DFT results

Crystal & Symmetry & Functional & Result & expt. \\
\hline
Ga$_{2}$Al$_{2}$GeO$_{8}$ & C2/m & r²SCAN & modulus of rigidity 98.0 GPa; elastic modulus 249 GPa; Poisson coefficient 0.27; mass per unit volume 4.91 g/cm3; bulk modulus B 172 GPa; universal anisotropic index 0.59 & - \\
Co2FeGa & P4/mmm & r²SCAN & ΔH$_{f}$ -0.21 eV atom⁻¹ & Co2FeGa (Fm-3m): formation enthalpy = -103.2 kJ/mol (powder, 298 K, high-temperature direct synthesis calorimetry) \\
TlIrO3 & R-3 & r2SCAN+rVV10 & modulus of the Ir atomic spin moment with SO coupling 0.00 μ_B & - \\
Cu$_{12}$Zn$_{3}$Si & P4/mmm & r²SCAN & Cu–Cu nearest-neighbor distance 2.51 angstrom; shortest Cu–Si distance 2.51 angstrom; shortest Cu–Zn distance 2.56 angstrom & - \\
Cs2CeCu2Se4 & C2/m & r2SCAN+rVV10 shifted to the HSE06 gap & n(589 nm, E ⊥ ab) 2.50; n$_{b}$(589 nm) 2.87; index of refraction along a at a wavelength of 589 nm 3.39 & - \\
Mn5Si2O10 & P21/c & r2SCAN+U & ΔH$_{f}$ -2.41 eV atom⁻¹ & - \\
Hg$_{2}$In$_{2}$ZrCl$_{6}$ & C2/m & r2SCAN+rVV10 & avg. Bader vol. (Hg) 36.0 Å3; avg. Bader vol. (In) 28.9 Å3; avg. Bader vol. (Zr) 11.6 Å3; avg. Bader vol. (Cl) 29.4 Å3 & - \\
KCr$_{3}$(SO$_{4}$)$_{2}$(OH)$_{6}$ & R$\bar{3}$m & r2SCAN+U & effective mass of holes in the a–b plane 2.5 m_0; effective mass of holes in the c direction 24 m_0 & - \\
BaLa$_{2}$Ta$_{2}$N$_{6}$ & I4/mmm & r²SCAN & modulus of rigidity 72.8 GPa; elastic modulus 185 GPa; Poisson coefficient 0.27; mass per unit volume 8.05 g/cm3; bulk modulus B 134 GPa; universal anisotropic index 0.52 & - \\
CePuAl$_{4}$ & F$\bar{4}$3m & r²SCAN & electronic DOS at the Fermi energy 0.70 per eV per atom & - \\
NaAu$_{3}$Ge & Pa$\bar{3}$ & r²SCAN & R at λ = 450 nm 61 %; R at λ = 550 nm 60 %; R at λ = 633 nm 60 %; R at λ = 650 nm 60 % & - \\
Sr$_{2}$CuAg$_{3}$ & Fmmm & r²SCAN & real dielectric function ε$_{1}$(633 nm) -7.3; absorptive part ε$_{2}$ of the complex permittivity for 633 nm light 13 & - \\